At the PET-MAD-S 1.6 (machine-learned potential) level, Y4Sc (I4/m, No. 87) shows an elastic modulus C44 of 24.75 GPa, a ν_VRH of 0.316, a longitudinal sound velocity vl (polycrystalline) of 3.698 km/s, a speed of sound (shear waves, polycrystal) of 1.919 km/s and a θD from elastic constants of 202.4 K.

According to PBEsol, AgTlGeF6 (P312, No. 149) has an elastic modulus C33 of 22.17 GPa, an elastic modulus C44 of 9.17 GPa, a ν_VRH of 0.396, a longitudinal sound velocity vl (polycrystalline) of 2.572 km/s, a speed of sound (shear waves, polycrystal) of 1.069 km/s and a θD from elastic constants of 137.6 K.

At the rVV10 level, orthorhombic Sb2Se3 shows an atomic volume of 28.8 A^3/atom. Measurements on Sb2Se3 (Pnma) find a volume of 26.92 Å³/atom (diffraction).

According to r2SCAN, V2Al (Cmcm, No. 63) (under 3 GPa pressure) has a lowest q = 0 optical phonon frequency ν_opt (minus sign if imaginary) of 167.6 cm⁻¹.

At the PBEsol level, MnCo3Ga4 (P4/mmm, No. 123) (+3% uniaxial deformation along [001]) shows an atomic volume of 11.9 A^3/atom.

According to HSE06+D3(BJ), BiTeI (C2/m) has an atomic volume of 34.4 A^3/atom.

At the PET-OMat-S (machine-learned potential) level, NiAg4 (I4/m, No. 87) shows an atomic volume of 16.3 A^3/atom.

At the r2SCAN+D4 level, AuPS2 (Pm, No. 6) (under biaxial strain of +2% in the (100) plane, other dimensions fixed) shows a computed Eg (direct) of 0.904 eV.